Computed values

formula & space group & method & remark & B/G ratio & longitudinal speed of sound [km s⁻¹] & transverse speed of sound [km s⁻¹] & average sound speed v$_{avg}$ [km s⁻¹] & Debye temperature (Θ$_{D}$) [K] & minimal lattice thermal conductivity (k$_{min}$) [W m⁻¹ K⁻¹] & lab value \\
\hline
AgAl$_{3}$As$_{2}$Se$_{2}$ & P$\bar{4}$m2, no. 115 & r2SCAN & - & 2.43 & 4.86 & 2.51 & 2.81 & 291 & 0.66 & - \\
In$_{7}$Sr$_{2}$ & P$\bar{3}$m1, no. 164 & r2SCAN & metallic, and in good metals electrons carry most of the heat & 3.00 & 3.06 & 1.47 & 1.65 & 161 & 0.36 & - \\
H$_{6}$PdSr$_{2}$ & I4/mmm, no. 139 & r2SCAN & metallic, and in good metals electrons carry most of the heat & 1.49 & 4.92 & 2.93 & 3.24 & 427 & 1.2 & - \\
Mg$_{3}$SSe$_{2}$ & Cc, no. 9 & r²SCAN+rVV10 & - & 2.96 & 5.17 & 2.49 & 2.80 & 286 & 0.66 & - \\
CGe$_{3}$Nb$_{5}$ & P6$_{3}$/mcm, no. 193 & r2SCAN & metallic, and in good metals electrons carry most of the heat & 1.73 & 6.42 & 3.67 & 4.08 & 488 & 1.2 & - \\
BaGeMgS$_{4}$ & Fdd2, no. 43 & r²SCAN+rVV10 & - & 2.08 & 4.35 & 2.35 & 2.63 & 264 & 0.58 & - \\
Zn3InGaO6 & Cm & r2SCAN & - & 3.12 & 6.17 & 2.92 & 3.29 & 430 & 1.3 & - \\
CuRhSb$_{2}$Sr & P4/nmm, no. 129 & r2SCAN & metallic, and in good metals electrons carry most of the heat & 3.09 & 3.99 & 1.90 & 2.13 & 225 & 0.55 & - \\
Sr2Sn(OH)8 & P21/c & r²SCAN+rVV10 & - & 2.87 & 4.76 & 2.32 & 2.61 & 360 & 1.1 & - \\
Mo3C2 & R-3c & r2SCAN & metallic, and in good metals electrons carry most of the heat & 2.98 & 7.14 & 3.44 & 3.87 & 507 & 1.5 & - \\
AsBaCa$_{2}$Sb & P4mm, no. 99 & r²SCAN+rVV10 & - & 2.93 & 3.40 & 1.65 & 1.85 & 162 & 0.32 & - \\
Fe2O3 & Pna21 & r²SCAN+U & - & 2.83 & 7.41 & 3.64 & 4.08 & 552 & 1.7 & Fe2O3 (corundum, R-3c): longitudinal speed of sound = 7.901 km/s (ceramic, ultrasonic measurement); Fe2O3 (hematite, R-3c): transverse speed of sound = 4.27 km/s; Fe2O3 (α-Al2O3 type (trigonal), R-3c): Debye temperature = 641.2 K (polycrystal, 298 K, from elastic constants, resonance) \\